Simulation summary

HSE06+D3 predicts that Rb(H2SeO3)(HSeO3) (P2_12_12_1, orthorhombic) has a calculated bandgap energy of 5.69 eV. As measured, it has an optical gap of 4.84 eV (single crystal, 293 K, optical absorption edge).

PBE+D3 predicts that pyrite-type SiAs2 (Pa-3, cubic) has a formation energy per atom of -0.01 eV/atom. As measured, SiAs2 (Pbam) has a formation enthalpy of -11.1 kJ/mol (298 K, direct synthesis drop calorimetry).

r2SCAN meta-GGA predicts that K3Ta2AsSe11 (Cc, monoclinic) has a lattice constant a of 15.069 angstrom, a b of 13.179 angstrom, a lattice parameter c of 10.060 angstrom and a lattice angle β of 100.19 deg.

B3LYP predicts that CrB-type ZrPd has a lattice constant a of 3.393 angstrom, a b of 10.570 angstrom and a lattice parameter c of 4.374 angstrom.